Ir-site Al (Al_Ir) in IrO₂ (Pa-3) (12.5% Al-doped) was studied in r2SCAN meta-GGA, where its cell parameter a equals 4.851 Å, its average distance from the impurity site to the 6 nearest atoms equals 1.942 Å and its relative change in volume per atom equals -1.836 %.
RuCu2Al3 (Pmma) was studied in GGA-PBEsol, where its cell parameter a equals 5.750 Å, its length of lattice vector b equals 3.020 Å and its c-axis lattice parameter equals 8.946 Å.
VWSi₄ (Cmmm) was studied in r2SCAN meta-GGA, where its cell parameter a equals 4.490 Å, its length of lattice vector b equals 7.778 Å, its c-axis lattice parameter equals 4.484 Å, its mass per unit volume equals 7.362 g/cm^3, its average nearest-neighbor distance equals 2.567 Å and its minimum atomic pair distance r_min equals 2.538 Å.
Within GGA-PBE, Na₄MgTe₂Cl₂ (I4/mmm) is found to have a cell parameter a of 5.886 Å, a c-axis lattice parameter of 13.66 Å, a mass per unit volume of 3.105 g/cm^3, an average nearest-neighbor distance of 2.793 Å and a mean Cl–neighbor distance (6 nearest neighbors) of 2.908 Å.
Within r2SCAN meta-GGA, In₅P₂AsSb₂ (P1) is found to have a cell parameter a of 4.386 Å, a length of lattice vector b of 6.203 Å and a c-axis lattice parameter of 11.59 Å.
GeSi9 (Cm) was studied in GGA-PBEsol, where its cell parameter a equals 6.679 Å, its length of lattice vector b equals 19.29 Å and its c-axis lattice parameter equals 3.857 Å.
Within GGA-PBE, CoSbS (P2₁3) is found to have a cell parameter a of 5.844 Å. Experiment gives CoSbS (P213) a = 5.844 Å (ullmannite type, high-pressure modification, 298 K).
Within GGA-PBEsol, W-site vanadium (site 3 of 3) in W₃MoO₁₂ (P4mm) (substituted fraction x = 1/6) is found to have a cell parameter a of 5.275 Å, a c-axis lattice parameter of 7.958 Å, an average distance from the impurity site to the 5 nearest atoms of 1.835 Å and a relative change in volume per atom of -0.476 %.
Within r2SCAN meta-GGA, C substituting for B in Sc3BIn (R-3m) (1 in 7) is found to have a cell parameter a of 6.592 Å, a c-axis lattice parameter of 8.067 Å, an average distance from the impurity site to the 6 nearest atoms of 2.284 Å and a relative change in volume per atom of -1.323 %.
C-site N (N_C) (site 6 of 6) in TiSiC₂ (P3m1) (substituted fraction x = 1/24) was studied in GGA-PBEsol, where its cell parameter a equals 3.173 Å, its c-axis lattice parameter equals 15.85 Å, its average distance from the impurity site to the 4 nearest atoms equals 1.947 Å and its relative change in volume per atom equals -0.453 %.
Zr substituting for Hf (site 1 of 3) in Hf5TiN6 (P4/mmm) (10% Zr) was studied in r2SCAN meta-GGA, where its cell parameter a equals 3.170 Å, its c-axis lattice parameter equals 13.47 Å, its average distance from the impurity site to the 6 nearest atoms equals 2.266 Å and its relative change in volume per atom equals 0.414 %.
Within r2SCAN meta-GGA, rock-salt LaSe (Fm-3m) is found to have a cell parameter a of 6.103 Å. In the lab, LaSe (Fm-3m) shows a = 6.067 Å (NaCl type (B1), powder, synchrotron x-ray diffraction).
Within GGA-PBEsol, In₂YAl₃N₆ (Cm) is found to have a cell parameter a of 12.47 Å, a length of lattice vector b of 3.339 Å, a c-axis lattice parameter of 7.823 Å, a mass per unit volume of 5.100 g/cm^3, an average nearest-neighbor distance of 1.958 Å and a mean Y–neighbor distance (4 nearest neighbors) of 2.198 Å.
Se-site Bi (Bi_Se) in CdMnSeTe (Cm) (substituted fraction x = 1/8) was studied in GGA-PBEsol, where its cell parameter a equals 7.514 Å, its length of lattice vector b equals 4.375 Å, its c-axis lattice parameter equals 7.487 Å, its average distance from the impurity site to the 4 nearest atoms equals 2.776 Å and its relative change in volume per atom equals 1.417 %.
As-site Ge (Ge_As) (site 1 of 6) in GaAl₅As₆ (Cm) (substituted fraction x = 1/18) was studied in r2SCAN meta-GGA, where its cell parameter a equals 14.91 Å, its length of lattice vector b equals 3.997 Å, its c-axis lattice parameter equals 9.581 Å, its average distance from the impurity site to the 4 nearest atoms equals 2.435 Å and its relative change in volume per atom equals 0.255 %.
Within GGA-PBEsol, Si-site As (As_Si) (site 2 of 2) in Ge₃Si (P3m1) (substituted fraction x = 1/8) is found to have a cell parameter a of 3.978 Å, a c-axis lattice parameter of 13.03 Å, an average distance from the impurity site to the 4 nearest atoms of 2.509 Å and a relative change in volume per atom of 0.720 %.
Within GGA-PBEsol, ZrTa2C3 (P-3m1) is found to have a cell parameter a of 3.191 Å and a c-axis lattice parameter of 7.817 Å.
Si-site B (B_Si) (next to 1 C) in Si₃CGe₂ (P3m1) (substituted fraction x = 1/12) was studied in GGA-PBEsol, where its cell parameter a equals 3.566 Å, its c-axis lattice parameter equals 9.041 Å, its d_avg (doped site to nearest atom) equals 1.638 Å and its relative change in volume per atom equals -4.008 %.
Within GGA-PBE, Pb6S3SeTe2 (C2/m) is found to have a cell parameter a of 14.61 Å, a length of lattice vector b of 4.402 Å, a c-axis lattice parameter of 12.46 Å, a mass per unit volume of 7.666 g/cm^3, an average nearest-neighbor distance of 3.053 Å and a cell angle beta (conventional cell) of 115.2 deg.
Within r2SCAN meta-GGA, MgPbS₂ (Pmmn) is found to have a cell parameter a of 3.851 Å, a length of lattice vector b of 5.743 Å, a c-axis lattice parameter of 8.058 Å, a mass per unit volume of 5.510 g/cm^3, an average nearest-neighbor distance of 2.663 Å and a minimum atomic pair distance r_min of 2.588 Å.
Within GGA-PBE, CsScMo₂O₈ (P-3m1) is found to have a cell parameter a of 5.881 Å, a c-axis lattice parameter of 8.398 Å, a mass per unit volume of 3.286 g/cm^3, an average nearest-neighbor distance of 1.932 Å and a mean Mo–neighbor distance (4 nearest neighbors) of 1.776 Å.
Within GGA-PBEsol, Zn-site Al (Al_Zn) (site 2 of 2) in Zn₂GeSiN₄ (Pc) (25% Al-doped) is found to have a cell parameter a of 5.148 Å, a length of lattice vector b of 5.394 Å, a c-axis lattice parameter of 8.136 Å, an average distance from the impurity site to the 4 nearest atoms of 1.926 Å and a relative change in volume per atom of 1.108 %.
Be (P6₃/mmc) was studied in GGA-PBE, where its cell parameter a equals 2.265 Å, its c-axis lattice parameter equals 3.564 Å, its mass per unit volume equals 1.891 g/cm^3, its average nearest-neighbor distance equals 2.210 Å and its mean Be–neighbor distance (12 nearest neighbors) equals 2.238 Å. As measured, it has a = 2.27, c = 3.59 Å (hcp, 298 K) and a density of 1.85 g/cm³ (HCP, 298 K).
Ba₂ZrSnO₆ (Fm-3m) was studied in GGA-PBEsol, where its cell parameter a equals 8.319 Å, its mass per unit volume equals 6.698 g/cm^3, its average nearest-neighbor distance equals 2.249 Å and its mean Ba–neighbor distance (12 nearest neighbors) equals 2.941 Å.